{"formula": "CdI2-type HfS2", "case": "ultrathin sheet, 1 layer", "xc": "PBE+D3(BJ)", "calculated bandgap energy [eV]": 1.2, "measured": "bulk HfS2 (P-3m1): band gap = 1.7 eV"}
{"formula": "L10 CoPt", "case": "(110) surface, 7.5 Å film", "xc": "DFT-PBEsol", "density of states within about 0.2 eV of the Fermi energy [states/eV per atom]": 1.461, "maximum atom-resolved spin moment [Bohr magnetons]": 1.973}
{"formula": "Al5GaN6", "sg": "P31m, no. 157", "case": "Cd_{Al} center (site 2 of 2), 20% Cd", "xc": "PBE+D3", "maximum atom-resolved spin moment [Bohr magnetons]": 0.158}
{"formula": "CoAl", "sg": "P213, no. 198", "case": "Si_{Al} center, 12.5% Si", "xc": "DFT-r2SCAN", "density of states within about 0.4 eV of the Fermi energy [states/eV per atom]": 0.736}
{"formula": "zinc-blende Sn0.5Ge0.5", "case": "As_{Ge} center, 6.25% As", "xc": "DFT-PBE", "density of states within about 0.4 eV of the Fermi energy [states/eV per atom]": 0.132}
{"formula": "ordered YTa0.5Nb0.5O4", "sg": "C2, no. 5", "case": "Hf_{Y} center (site 2 of 2), 1 in 4", "xc": "DFT-r2SCAN", "lattice constant a [Å]": 6.958, "lattice constant b [Å]": 10.80, "cell length c [Å]": 5.074, "⟨d⟩ from the doped site to its 8 NNs [Å]": 2.218, "change in cell volume per atom [%]": -3.183}
{"formula": "Hf2TaC3", "sg": "P-3m1, no. 164", "case": "(10-10) surface, 5.6 Å film", "xc": "DFT-r2SCAN", "density of states within about 0.2 eV of the Fermi energy [states/eV per atom]": 0.302}
{"formula": "Li2LuBiS4", "sg": "C2/m, no. 12", "case": "(010) surface, 3.8 Å film", "xc": "DFT-PBEsol", "E_vac − E_CBM [eV]": 2.7}